Simulation summary

CCSD(T)//ωB97X-D3(BJ) run on the gas-phase ion-pair formation e⁻ + FeBr2(CO) → FeBr2⁻ + CO⁺ + e⁻ (remark: not checked against measurements) finished: reaction threshold energy from thermochemistry at 0 K = 12.45 eV
rev-vdW-DF2//r²SCAN+rVV10 run on Ti(OMe)4 adsorbed on Si(100)-(2×1), with one OH and one H on each dimer, and every OH on the same side of the row, coverage 0.85 per nm², reacted: TiC4H13O5 (with OH from the surface, on Si) (remark: not checked against measurements; counts from the monomer, though the vapour can be largely dimers; other products may be lower) finished: energy change on reactive adsorption of the gas-phase molecule (negative if exothermic) = -0.92 eV
RPBE//rev-vdW-DF2 run on the reaction SiHN(CH3)2* → SiN(CH3)2* + H* on Ru/Si-terminated CsCl-type RuSi(110) (remark: not checked against measurements) finished: ΔE_rxn (species adsorbed separately) = -0.24 eV
r²SCAN-D4//ωB97X-D3(BJ) run on the gas-phase dissociation InCl2(NSi2H6) → InCl(NSi2H6) + Cl (remark: not checked against measurements) finished: dissociation energy at 0 K = 3.71 eV
DFT-LDA run on polar orthorhombic (Pca21) ZrO2 with In on 6.25% of the cation sites and Nb on 6.25% of the cation sites, stress-free, one quasi-random Zr28In2Nb2O64 cell, uniform polarization reversal through the tetragonal structure (remark: not checked against measurements) finished: polarisation switching barrier = 36.8 meV per formula unit, energy difference between the reversed and initial states at fixed dopant positions = -0.9 meV per formula unit, spontaneous polarization Ps (half the switched charge along c) = 56.5 μC/cm²
r2SCAN meta-GGA run on atom of titanium in place of silicon at the coincidence boundary between the Si-terminated (111) face of CoSi2 and (0001)-oriented β-Si3N4, Si replaced by a solute atom 2.3 Å from the interface, coverage one solute per 0.49 nm², 4 and 1 surface cells matched, relative rotation 0°, Si3N4 strained -1.2% and -1.2% (remark: not checked against measurements; an idealized interface, with no sites tried inside the Si3N4) finished: E_seg relative to a substitutional site in bulk CoSi2 (negative if bound) = -0.07 eV
ωB97X-D3(BJ) run on gaseous TeH(OSiMe3)⁺, doublet, cation of: hydrido(trimethylsiloxo)tellurium finished: center-to-ligand Te-H separation = 1.668 angstrom, interatomic distance d(Te-O) = 1.845 angstrom, θ_H-Te-O = 98 °
r²SCAN+rVV10 run on SrTiO3 perovskite with 2 Sc on Ti sites and 1 oxygen vacancy per 8 f.u., relaxed to zero stress, lowest-energy configuration sampled, SG P1 (remark: not checked against measurements) finished: O character of the VBM = 0.98, normalised weight w_Ti at the conduction band edge = 0.85, normalised weight w_O at the conduction band edge = 0.06, normalised weight w_Sc at the conduction band edge = 0.06
r²SCAN+rVV10 run on initially clean MgO(100) with 2.8 adsorbed HCl molecules per nm², removal of one surface atom as H2O(g), 1.41 nm² surface cell (remark: not checked against measurements; a rebuilt layer, which a real surface needn't reach; an upper bound) finished: ΔE_removal at the most favorable site found, with any ligands drawn from the surface = 1.85 eV
harmonic transition-state theory on r²SCAN+rVV10//rev-vdW-DF2 run on Langmuir–Hinshelwood step HI* + Br* → HBr* + I* on the (110) surface of Mo precovered with 6.2 Br per nm², surface cell area 1.12 nm² (remark: the same calculation in rev-vdW-DF2 missed its lab check on clean surfaces' barriers; the layer rearranges into a higher form than its reference, and a lower one may exist; the path may rise further; only an estimate, as no saddle converged) finished: log10 of the forward rate coefficient in s⁻¹ per surface site at 200 °C, for unit coverages of the reactants = 2.1, log10 of the forward rate coefficient in s⁻¹ per surface site at 300 °C, for unit coverages of the reactants = 3.9, log10 of the forward rate coefficient in s⁻¹ per surface site at 400 °C, for unit coverages of the reactants = 5.1, log₁₀(k_−1/s⁻¹), reverse step, per site with θ = 1 for each reacting adsorbate, T = 300 °C = 4.0
RPBE-D3//r²SCAN+rVV10 run on V(NMe2)4 adsorbed on hydroxylated α-Al2O3(0001), with 15.3 bridging OH per nm², adsorbed without dissociation, 0.73/nm² (remark: not checked against measurements) finished: electronic adsorption energy ΔE_ads, exothermic negative = -0.85 eV
r2SCAN meta-GGA run on amorphous InGaZnO4 (cooled at 3 K/ps), O atom (bonded to 1 In, 1 Ga and 2 Zn at 1.82 to 2.38 Å), defect-free, quenched sample 3 (remark: such values missed their lab check; a learned potential made the glass) finished: ¹⁷O quadrupolar coupling constant C_Q = -3.44 MHz, η (EFG) = 0.85
r2SCAN meta-GGA run on Pd2YSi2 (I4/mmm) finished: cell length a = 4.1348 angstrom, lattice constant c = 9.9264 angstrom [measured: a = 4.128, c = 9.857 Å (powder, X-ray diffraction)]
LAK ΔSCF on r²SCAN geometries run on amorphous gallium zinc oxide with an atomic Ga:Zn ratio of 2:1, O atom (neighbours Ga at 1.90 Å (which has 4 O), Ga at 1.94 Å (3 O), Zn at 1.97 Å (4 O), Zn at 2.12 Å (4 O); 2.9 Å from the defect) at interstitial H (charge -1; as H on metal; nearest metals Ga at 1.6 Å, Ga at 1.9 Å, Ga at 2.6 Å, Zn at 2.7 Å and Zn at 3.2 Å) (remark: not checked against measurements; a learned potential made the glass; usually not the lowest form at this charge; without the cell's charged background, about 0.2 eV higher per unit of positive charge) finished: oxygen 1s core-level binding energy minus its mean value in the film without defects = 0.33 eV
r2SCAN meta-GGA run on C-type yttrium oxide, V(Y)-mediated Si(Y) diffusion, path: the lowest for long-range travel, charge -2 (remark: a rival form or path lies close; not checked against measurements) finished: energy barrier to migration with the cell volume changed hydrostatically by -1.5% = 2.689 eV, energy barrier to migration with the cell volume changed hydrostatically by +1.5% = 2.885 eV, migration energy at -2% biaxial strain in the (001) plane for the most favorable orientation = 2.557 eV, minimum hopping barrier among orientations at ε = -1% under uniaxial stress σ ∥ [110] = 2.742 eV, minimum hopping barrier among orientations at ε = +1% under uniaxial stress σ ∥ [110] = 2.893 eV
HSE06 hybrid DFT run on β-silicon nitride, titanium incorporated on the silicon sublattice (Ti(Si)), lowest-energy configuration for each charge state (remark: the supercell may bias an open shell's anisotropy; not checked against measurements) finished: thermodynamic transition level ε(-1/-2) relative to the valence band maximum at a hydrostatic volumetric strain of -1.5% = 5.444 eV, thermodynamic transition level ε(-1/-2) relative to the valence band maximum at a hydrostatic volumetric strain of +1.5% = 5.348 eV, thermodynamic transition level ε(-1/-2) relative to the valence band maximum under +2% biaxial strain in the (001) plane = 5.290 eV, thermodynamic transition level (-1/-2) relative to the valence band maximum, uniaxial stress along [100] giving -1% strain, energetically preferred orientation = 5.373 eV, thermodynamic transition level (-1/-2) relative to the valence band maximum, uniaxial stress along [100] giving +1% strain, energetically preferred orientation = 5.331 eV
r²SCAN+rVV10 run on organosilicate glass (SiCOH) with two methyl groups to three Si (modelled as Si27C18O45H54), one Ne atom, at one cell's bottleneck, centred 1.91 Å from the nearest atom of the undisturbed glass, closest contact Ne to H 2.45 Å (remark: the glass is a bond-switching model; a lower path may be missing) finished: length of the jump through the saddle point = 4.3 angstrom, net displacement of the most displaced host atom in the barrier-crossing event = 0.2 angstrom, single-hop migration barrier from the shallower site (coarser settings) = 0.08 eV, ETS − E(deeper site) for that single hop at coarser settings = 0.11 eV
r2SCAN meta-GGA run on near-interface Si dangling-bond defect (two Ge neighbors, one O neighbor) in HfO2/SiO2/strained Si0.75Ge0.25(001) (lattice-matched in plane to Si), 0.4 Å into the Si0.75Ge0.25 from interface 4, the lower (001) face of Si0.75Ge0.25 against SiO2, total charge 0, reaction: among the atoms of Si-Cl + H2O, a step that breaks Si-Cl and forms Si-O, Hf-Cl and Cl-H (remark: one path at one site in one model; a more direct path may be much lower; the reactants have a lower arrangement; not checked against measurements) finished: activation energy of the forward reaction = 0.33 eV
r²SCAN-D4//ωB97X-D3(BJ) run on gas-phase electron-impact dissociative ionization VO2Br + e⁻ → O⁺ + VOBr + 2e⁻ (remark: not checked against measurements) finished: reaction threshold energy from thermochemistry at 0 K = 19.68 eV
PBE0-D3(BJ)//ωB97X-D3(BJ) run on electron-attachment-induced cleavage of vapor-phase InF(NH2) into neutral In(NH2) and the atomic fluorine anion (remark: not checked against measurements) finished: reaction threshold energy from thermochemistry at 0 K = -0.11 eV
r2SCAN meta-GGA run on O_i in a-In-Ga-Zn-O (In:Ga:Zn = 3:1:1), at a site where it rests at charge 0 as a peroxide ion, with O bonded to Zn at 2.01 Å, Zn at 2.01 Å, Zn at 2.09 Å, and O bonded to Zn at 1.95 Å, In at 2.42 Å, Zn at 2.46 Å, Fermi level at the conduction band minimum, against ½O2 (remark: a learned potential made the glass; not checked against measurements, and a related check on crystals missed; one site in one model) finished: E_f (q = 0) = 0.92 eV, E_f (q = -2) = -0.44 eV
rev-vdW-DF2 run on Si2H6* → SiH3SiH2* + H* on the Si-terminated TaSi2(10-12) surface (remark: it probably has a faster way to split; the saddle is mainly another motion than the bond's breaking; further bonds break past the saddle) finished: TS Si···H distance (bond cleavage) = 2.35 angstrom, magnitude of the TS imaginary frequency with the slab atoms held fixed = 566 cm^-1, total net Bader charge of the adsorbed species in the TS geometry = -1.10 e, zero-point energy contribution to the forward activation barrier = -0.09 eV
ωB97X-D3(BJ) run on gaseous V(NH2)4⁻, triplet, anion of: tetraamidovanadium finished: center-to-ligand V-N separation = 1.970 angstrom, smallest N–V–N bond angle = 100 °, largest N–V–N bond angle = 131 °
harmonic transition-state theory on rev-vdW-DF2 run on reaction HCl* → Cl* + H* on Si-terminated tetragonal MoSi2(112) precovered with 8.1 Cl per nm², surface cell area 1.24 nm² (remark: this method missed its lab check on clean surfaces' barriers; the surface itself rearranges; the layer has a lower arrangement that the search missed; counts from the reactant's rearranged layer; the top may be too high, as its layer is in a higher form than the reactant's; may include a further rebuilding of the surface) finished: log₁₀(k_−1/s⁻¹), reverse step, per site with θ = 1 for each reacting adsorbate, T = 300 °C = 4.3
PBE0-D3(BJ)//ωB97X-D3(BJ) run on e + SbH → Sb+ + H- + e (ion-pair production, gas phase) (remark: not checked against measurements; an atom's spin-orbit lowering may be too small) finished: reaction threshold energy from thermochemistry at 0 K = 10.61 eV
r2SCAN meta-GGA run on t-phase Hf0.5Zr0.5O2 (space group P42/nmc) with 6.25 cation% Ce, film constrained in plane to the (111) net of the polar phase, biaxially strained by -2%, own lowest-energy orientation, alloy modeled by one Hf15Zr15Ce2O64 SQS (remark: not checked against measurements; the tetragonal cell is distorted, and is tetragonal only on average) finished: mean electronic dielectric constant = 4.89
r²SCAN+rVV10 run on CH3-adsorbed hydroxylated anatase TiO2 (001) surface, 4.7 terminal OH groups/nm², adsorbed without dissociation, 0.78/nm² (remark: not checked against measurements; a self-trapped state could be lower; the gap nearly closes, so it's sensitive to the cell and method; the real surface's reconstruction is left out) finished: electronic adsorption energy ΔE_ads, exothermic negative = -1.28 eV
HSE06 hybrid DFT run on interstitial O in a stack of amorphous HfO2 between Pt(111) electrodes, 1.7 Å from the electrode's outer plane at interface 1, 9.9×10¹³ per cm² (remark: one site in one model; the defect moves or rebonds away from this site; includes a wider rearrangement of the stack; run without spin; only its sign was checked against measurements) finished: change in the barrier to electrons at the gate electrode (positive when the effective work function goes up) = -0.07 eV
r2SCAN meta-GGA run on NbPd2 (Immm) (remark: not checked against measurements) finished: areal ballistic conductance for transport normal to the (001) plane = 0.592 ×10¹⁵ S/m², areal ballistic conductance for transport normal to the (100) plane = 1.06 ×10¹⁵ S/m², areal ballistic conductance for transport normal to the (010) plane = 0.918 ×10¹⁵ S/m², areal ballistic conductance for transport normal to the (110) plane = 1.03 ×10¹⁵ S/m², areal ballistic conductance for transport normal to the (101) plane = 1.04 ×10¹⁵ S/m², areal ballistic conductance for transport normal to the (011) plane = 0.870 ×10¹⁵ S/m²
LAK on r²SCAN geometries run on a-In–Ga–Zn–O with cation ratio In:Ga:Zn = 5:1:3, O atom (bonded to 1 In, 1 Ga and 2 Zn; 3.65 Å from the defect) at interstitial H (charge -1; as a hydroxyl; nearest metals Zn at 2.5 Å, Zn at 2.6 Å, Zn at 2.6 Å, In at 2.9 Å and In at 2.9 Å) (remark: such values missed their lab check; a learned potential made the glass; metals trap two of the electrons, and in HSE06 such forms are almost never as stable as charge +1; includes a lasting rearrangement of the glass) finished: ¹⁷O quadrupolar coupling constant C_Q = 3.43 MHz
r²SCAN+rVV10 run on bare copper(111), reaction Hf(NMe2)4 → C8H23HfN4* + H* (by C-H scission; Hf(NMe2)4 = tetrakis(dimethylamido)hafnium) at a full inhibitor layer of thiophene (bound by thiophene → C4H3S* + ½ H2; 4.7 per nm²), 1.48 nm² supercell (remark: not checked against measurements; a product has no bond to the surface, and might desorb; the inhibitors move aside, over an unknown barrier) finished: E(adsorbed products) − E(separated reactants) = 0.80 eV
PW6B95-D3(BJ)//ωB97X-D3(BJ) run on reactant complex of the gas-phase protolysis Ir(acac)(CO)2 + CH3OH → Ir(CH3O)(CO)2 + Hacac, singlet; Hacac: acetylacetone (enol), acac: acetylacetonate (remark: not checked against measurements) finished: ΔH(298 K) relative to separated reactants = 26.6 kJ mol⁻¹